First-principles data

compound  space group  method  result  expt.
cubic Ba2 Br6 Zn1  Fm-3m  HSE06 hybrid DFT  calculated least direct gap 4.29 eV  -
orthorhombic Ag1 O3 P1  P2_12_12_1  r2SCAN meta-GGA  calculated least direct gap 2.59 eV  -
tetragonal Br4 K2 Pt1  P4/mmm  HSE06 hybrid DFT  calculated least direct gap 2.85 eV  -
orthorhombic Cu1 K2 P1  Cmcm  HSE06 hybrid DFT  calculated least direct gap 1.99 eV  -
orthorhombic O5 Se1 Ti1  Pnma  HSE06 hybrid DFT  calculated least direct gap 3.85 eV  -
monoclinic F12 Hg3 Rb2 Sn2  C2/m  r2SCAN+rVV10  calculated least direct gap 2.69 eV  -
AlN  Fm-3m  r2SCAN meta-GGA  calculated least direct gap 6.53 eV  AlN (F-43m): smallest direct gap = 5.93 eV (film, spectroscopic ellipsometry)
orthorhombic Cr1 Rb2 Se2  Immm  HSE06 hybrid DFT  calculated least direct gap 2.69 eV  -
orthorhombic Cd1 F1 H1 O1  P2_12_12_1  HSE06 hybrid DFT  calculated least direct gap 3.87 eV  -
monoclinic Li2 O4 Te1  C2/m  r2SCAN meta-GGA  calculated least direct gap 2.69 eV  -
cubic F1 Na3 Se1  Pm-3m  HSE06 hybrid DFT  calculated least direct gap 3.45 eV  -
rhombohedral Al1 C2 Cs1 O6  R-3m  HSE06 hybrid DFT  calculated least direct gap 5.30 eV; density 3.52 g/cm³; energy above competing phases 22 meV/atom  -